When ordered AlP₀.₅Sb₀.₅ (Pmn2₁, no. 31) (on the lattice of Ga2PSb) is calculated with WC, the theoretical smallest valence-to-conduction band gap at the same k-point is 0.424 eV.
When Al₄NP₂As (Cm, no. 8) is calculated with TPSSh, the theoretical smallest valence-to-conduction band gap at the same k-point is 1.053 eV.
When CdCN₂ (I4̄2d, no. 122) (+1.5% biaxial strain in the (100) plane) is calculated with HSE06, the theoretical smallest valence-to-conduction band gap at the same k-point is 4.071 eV, the strain energy E_s is 1.637 meV per atom and the avg. in-plane stress (+ = tension) is 1.041 GPa.
When MgTiN₂ (R3̄m, no. 166) is calculated with r²SCANh, the theoretical smallest valence-to-conduction band gap at the same k-point is 2.419 eV.
In experiments on unstrained Sb2Se3 (orthorhombic, Pnma), the smallest direct gap is 1.17 eV (298 K). We ran r²SCAN+D3(BJ) on orthorhombic Sb₂Se₃ (+2% uniaxial strain along [001], other dimensions held) and found that its theoretical smallest valence-to-conduction band gap at the same k-point is 1.236 eV.
We ran LC-ωPBE on ordered Ge₀.₂₅Si₀.₇₅ (I4̄2d, no. 122) (-1.5% uniaxial strain along [100]) and found that its theoretical smallest valence-to-conduction band gap at the same k-point is 5.225 eV, its strain energy E_s is 2.048 meV per atom and its uniaxial stress (tension positive) is -2.159 GPa.
When GaAl₂BP₄ (Pmm2, no. 25) is calculated with SOGGA11-X, the theoretical smallest valence-to-conduction band gap at the same k-point is 3.554 eV.
When SrLa₂SnO₆ (R3̄, no. 148) (-4.5% uniaxial strain along [11-20], other dimensions held) is calculated with HSE06, the theoretical smallest valence-to-conduction band gap at the same k-point is 6.238 eV.
When Tl₂Ga₃P₃S₃ (Pm, no. 6) (on the lattice of Tl2In3P3S3) is calculated with DD-RSH-CAM, the theoretical smallest valence-to-conduction band gap at the same k-point is 1.077 eV.
When RbAgC₂ (P4/mmm, no. 123) is calculated with r²SCAN, the theoretical smallest valence-to-conduction band gap at the same k-point is 2.923 eV.
We ran HSE06 on Fe₂BiSbO₈ (Immm, no. 71) (+2.4% uniaxial strain along [100]) and found that its theoretical smallest valence-to-conduction band gap at the same k-point is 2.058 eV, its maximum site-projected spin moment is 4.213 μ_B, its strain energy E_s is 6.107 meV per atom and its uniaxial stress (tension positive) is 7.016 GPa.
When Cs2CaCl2I2 (I4/mmm) (+1.5% uniaxial strain along [100]) is calculated with HSE06, the theoretical smallest valence-to-conduction band gap at the same k-point is 5.375 eV.
When Cd₂ZnSSe₂ (P3m1, no. 156) is calculated with HSE03, the theoretical smallest valence-to-conduction band gap at the same k-point is 1.550 eV.
When MgZn₂Se₃ (P31m, no. 157) (on the lattice of MgZn2S3) is calculated with mBJ, the theoretical smallest valence-to-conduction band gap at the same k-point is 3.558 eV.
We ran HSE06 on Ba₂GaNbO₆ (Fm3̄m, no. 225) (-1.5% biaxial strain in the (111) plane) and found that its theoretical smallest valence-to-conduction band gap at the same k-point is 4.828 eV.
In experiments on TeO2 (P41212), the smallest direct gap is 3.79 eV (alpha-TeO2 (paratellurite), powder, diffuse reflectance spectroscopy). When paratellurite (TeO₂) is calculated with GLLB-SC, the theoretical smallest valence-to-conduction band gap at the same k-point is 4.902 eV.